Simulation summary

Within PBE, substitutional antimony on the magnesium site (site 2 of 2) in Mg3B2S6 (space group Pnnm) (16.7% Sb substitution) is found to have a lattice parameter a of 5.779 Å, a b-axis length of 6.862 Å, a lattice parameter c of 10.59 Å, an avg. dopant–NN distance (6 neighbors) of 2.743 Å and a relative variation of the volume per atom of 2.604 %. Pb4HfZrSn2O12 (space group Amm2) was studied in TPSS (remark: doubtful: it includes the strain energy of another functional's geometry), where its ΔE_mix vs. Pmm2 Pb2ZrSnO6 and Pmm2 Pb2HfSnO6 equals 0.114 meV/atom. ordered Ta0.5Nb0.5Br2.5Cl1.5 (space group P1) was studied in PBE (remark: doubtful: it includes the strain energy of another functional's geometry), where its ΔE_mix vs. Cm Nb2Br5Cl3 and Cm Ta2Br5Cl3 equals -3.806 meV/atom. cubic ZnTe was studied in LDA, where its calculated largest energy gap near the Fermi level equals 1.002 eV and its calculated ε(lowest unoccupied) − ε(highest occupied) equals 1.002 eV. In the lab, it shows a band gap of 2.39 eV (2 K). Within HSEsol, the (11-20) facet of ordered CdSe0.5Te0.5 (space group P3m1) (thickness t = 6.8 Å) is found to have an EA of 3.80 eV. Within PBE, ZrGeTe (space group P4/nmm) is found to have a mean atomic volume of 22.0 Å^3/atom. Measurements on ZrGeTe (P4/nmm) find a volume of 21.42 Å³/atom (diffraction). Within PBE, B6PN5 (space group P31m) is found to have an electron band mass of 0.42 mₑ. Al substituting for Si in Mg2GeSiN4 (space group Pc) (1 in 4) was studied in PBEsol, where its lattice parameter a equals 5.092 Å, its b-axis length equals 5.443 Å, its lattice parameter c equals 8.300 Å, its avg. dopant–NN distance (4 neighbors) equals 1.868 Å and its relative variation of the volume per atom equals 1.457 %. ordered In0.25Ga0.75Sb0.5As0.5 (space group Amm2) was studied in PBEsol (remark: doubtful: it includes the strain energy of another functional's geometry), where its ΔE_mix vs. Amm2 InGa3Sb4 and Amm2 InGa3As4 equals 28.19 meV/atom. Within PBE, Zr substituting for Y in YLuO3 (space group P3m1) (1 in 6) is found to have a lattice parameter a of 3.617 Å, a lattice parameter c of 5.783 Å, an avg. dopant–NN distance (7 neighbors) of 2.261 Å and a relative variation of the volume per atom of -0.905 %. Within PBE+D2, neutral antisite molybdenum on the sulfur sublattice in MoSSe (space group P-6m2) (periodic cell with 24 atoms) is found to have a total spin magnetic moment of the cell of 2 μB and a max. atomic spin moment ms of 1.546 μB. Within LDA, AlNaCs2H6 (space group Fm-3m) is found to have a formation energy per atom of -0.31 eV per atom. The (0 1 0) facet of AlMn2Y2Sb (space group Amm2) (thickness t = 3.9 Å) was studied in PBEsol, where its electronic density of states near the Fermi level (within about 0.2 eV) equals 0.897 states/eV per atom, its electron spin polarization in an energy window around EF equals -25.89 % and its max. atomic spin moment ms equals 3.316 μB. The neutral oxygen vacancy (4-fold site) in TiSrO3 (space group P4mm) (periodic cell with 40 atoms) was studied in PBE, where its mean outward relaxation of the nearest neighbours around the defect equals 0.180 Å and its displacement d_max of the most displaced host atom equals 0.201 Å. The (1 0 0) facet of PdCo (space group Pmmn) (thickness t = 7.9 Å) was studied in PBEsol, where its magnetization M equals 1.13 Bohr magnetons per atom. The neutral selenium vacancy (next to 1 Hg and 3 Zn) in ordered Hg0.4Zn0.6S0.4Se0.6 (space group Cm) (30-atom supercell, referenced to the pure elements) was studied in r²SCAN (remark: doubtful: it includes the strain energy of another functional's geometry), where its energy of formation equals 2.17 eV.